First-principles data

With PBE, we obtain for CdZnSSe in P3m1 (+2.4% biaxial strain in the (0001) plane) an energy relative to the unstrained cell of 7.864 meV/atom and a mean in-plane stress, positive in tension of 2.227 GPa. Calculations on CaSO4 in P6222 with MACE-MPA-0 (machine-learned potential) yield an energy of formation of -2.38 eV per atom. Measurements on it find a formation enthalpy of -1420.8 kJ/mol (β, 298 K, soluble form). Calculations on Mn₂Sr₂O₅ in P4/mmm (no spin) with PBE yield a volume of 12.1 Å³ per atom. In experiments on Mn2Sr2O5 (Pbam), the volume is 12.58 Å³/atom (diffraction). Calculations on antifluorite Li₂S (+3.6% biaxial strain in the (110) plane) with PBE yield a lowest optical phonon at the zone centre (negative if imaginary) of 257.0 cm⁻¹ and a mean electronic relative permittivity of 3.856. With PBE, we obtain for Al₂V₃C in P4₁32 a net moment of 0.00 μB per atom. With PBEsol, we obtain for GeSi5N8 in R-3m (-1% biaxial strain in the (0001) plane) (remark: without LO-TO splitting) a top optical phonon of 953 cm⁻¹. With PBE, we obtain for VHf₂ in P3̄m1 a density of states within about 0.2 eV of the Fermi level of 1.024 states/eV per atom. Calculations on PdIrSr₂O₆ in I4/m with LDA yield a density of states within about 0.2 eV of the Fermi level of 0.650 states/eV per atom, a spin polarisation near the Fermi level of 9.78 % and a largest spin moment on one atom of 0.687 μB. With r²SCAN, we obtain for Zr₂SrBaO₆ in P4/mmm (+1% biaxial strain in the (001) plane) a volume of 14.8 Å³ per atom. Calculations on MoRuGe2 in P21 with rSCAN yield a density of states within about 0.2 eV of the Fermi level of 0.629 states/eV per atom. Calculations on BiLiO₃ in R3̄c (-1% biaxial strain in the (0001) plane) with PBEsol (remark: doubtful) yield a hole mass (harmonic mean over directions) of 2.748 m_e. With PBE, we obtain for NiPtSi₂ in Pmc2₁ (+2.4% biaxial strain in the (010) plane) an energy relative to the unstrained cell of 12.03 meV/atom and a mean in-plane stress, positive in tension of 5.651 GPa.